| Crystal | Symmetry | Case | Method | Remark | Result | experiment |
|---|---|---|---|---|---|---|
| InGa2AlAs2P2 | Pm | 3 + 3 superlattice | DFT-PBEsol | - | mean As–neighbor distance (4 nearest neighbors) 2.480 angstrom; mean P–neighbor distance (4 nearest neighbors) 2.431 angstrom | - |
| Hf₂SnZrO₈ | Cmmm | superlattice with a 2 + 2 repeat | DFT-PBE | - | volumetric mass density 7.519 g/cc; avg. NN distance rNN 2.096 angstrom; a 6.876 angstrom; b-axis lattice constant 6.897 angstrom; length of lattice vector c 12.94 angstrom; mean Sn–neighbor distance (6 nearest neighbors) 2.101 angstrom | - |
| CsLu2CAs | P4mm | - | PET-OMAD-S (machine-learned potential) | - | cell volume per atom 31.3 Å^3/atom | - |
| rhombohedral BiFeO3 | R3c | - | DFT-PBE | not the ground state | cell volume per atom 12.5 Å^3/atom | volume 12.40 Å³/atom (10 K, diffraction) |